| formula | space group | case | theory | remark | highest Γ-point phonon frequency [1/cm] | experimental value |
|---|---|---|---|---|---|---|
| cubic Laves phase yttrium dialuminide | - | (001)-plane biaxial strain: -1% | PBE | without LO-TO splitting | 394 | - |
| B1 lead sulphide | - | ε_[001] = +1.2%, uniaxial | r²SCAN | without LO-TO splitting | 65 | unstrained PbS (Fm-3m): highest zone-centre phonon 65 cm⁻¹ (at 300 K) |
| tetragonal barium titanium oxide | - | - | PBEsol | without LO-TO splitting | 518 | highest zone-centre phonon 520 cm⁻¹ (tetragonal perovskite, powder, 300 K, Raman spectroscopy) |
| ThGeS | I4/mmm | - | r²SCAN | without LO-TO splitting | 260 | - |
| CsNaNiF6 | F-43m | - | PBEsol | without LO-TO splitting | 634 | - |
| monoclinic In<sub>5</sub>Al<sub>2</sub>GaSe<sub>8</sub> | C2 | - | PET-OMat-S (machine-learned potential) | without LO-TO splitting | 352 | - |
| BaInBO3F2 | P-62c | - | r²SCAN | without LO-TO splitting | 1280 | - |
| alpha-aluminium hydride | - | (0001)-plane biaxial strain: -0.8% | LDA | without LO-TO splitting | 1896 | - |